| Crystal | Space group | Method | Remark | Result | experiment |
|---|---|---|---|---|---|
| CrIn₂Te₄ | P-3m1, #164 | optB86b-vdW | the magnetic order is undecided | largest atomic moment 3.49 μB; magnetisation 0.19 T; size of the spin polarisation at Fermi level 51 %; lead of parallel spins over the best other order -2 meV per magnetic atom | - |
| In₄CoLa | Cmcm, #63 | r²SCAN | - | largest atomic moment 1.09 μB; magnetisation 0.00 T; size of the spin polarisation at Fermi level 0.00 %; lead of parallel spins over the best other order -22 meV per magnetic atom | - |
| CsMn2P2 | I4/mmm | r²SCAN | - | largest atomic moment 3.51 μB; magnetisation 0.00 T; size of the spin polarisation at Fermi level 0.00 %; lead of parallel spins over the best other order -260 meV per magnetic atom | ordered moment 2.94 μB (for Mn, 3.5 K, neutron powder diffraction) |
| AuGe₂Si₂₁O₄₈ | C2, #5 | PBE0 | the magnetic order is undecided | largest atomic moment 0.25 μB; magnetisation 0.01 T | - |
| distorted infinite-layer FeCaO₂ | - | HSE | - | largest atomic moment 3.36 μB; magnetisation 0.00 T; lead of parallel spins over the best other order -215 meV per magnetic atom | - |
| FeSr₂N₂ | P-1, #2 | r²SCAN | the magnetic order is undecided | largest atomic moment 2.62 μB; magnetisation 0.05 T; lead of parallel spins over the best other order -194 meV per magnetic atom | - |
| PdCoSi | P4/nmm, #129 | r²SCAN | the magnetic order is undecided | largest atomic moment 0.34 μB; magnetisation 0.09 T; size of the spin polarisation at Fermi level 40 %; lead of parallel spins over the best other order 0.0 meV per magnetic atom | - |
| WSi15F64 | P-43m | rev-vdW-DF2 | the magnetic order is undecided | largest atomic moment 0.80 μB; magnetisation 0.02 T | - |
| CoCu₁₆La₇O₃₂ | P1, #1 | HSE | the magnetic order is undecided | largest atomic moment 3.05 μB; magnetisation 0.07 T; lead of parallel spins over the best other order -12 meV per magnetic atom | - |
| V12Ga3Ge | Pmmm | r²SCAN | - | largest atomic moment 0.56 μB; magnetisation 0.30 T; size of the spin polarisation at Fermi level 30 %; lead of parallel spins over the best other order 17 meV per magnetic atom | - |
| CoMnGe₄ | I4/m, #87 | r²SCAN | - | largest atomic moment 3.58 μB; magnetisation 0.12 T; size of the spin polarisation at Fermi level 34 %; lead of parallel spins over the best other order -67 meV per magnetic atom | - |
| ZnBe₃Ti₂ | P6₃/mmc, #194 | r²SCAN | - | largest atomic moment 0.93 μB; magnetisation 0.41 T; size of the spin polarisation at Fermi level 13 %; lead of parallel spins over the best other order 57 meV per magnetic atom | - |
| layered double perovskite SnCuLa₂O₆ | - | r²SCAN | - | largest atomic moment 0.53 μB; magnetisation 0.00 T; lead of parallel spins over the best other order -106 meV per magnetic atom | - |
| TiFe₃Bi₃SrO₁₂ | P1, #1 | r²SCAN+U | - | largest atomic moment 3.94 μB; magnetisation 0.23 T; lead of parallel spins over the best other order -145 meV per magnetic atom | - |
| Sn₃Y₁₀Te₃ | P-62m, #189 | r²SCAN | - | largest atomic moment 0.30 μB; magnetisation 0.08 T; size of the spin polarisation at Fermi level 1 %; lead of parallel spins over the best other order 8 meV per magnetic atom | - |
| V₄NaO₈ | Cm, #8 | r²SCAN+U | - | largest atomic moment 1.38 μB; magnetisation 0.40 T; lead of parallel spins over the best other order 4 meV per magnetic atom | - |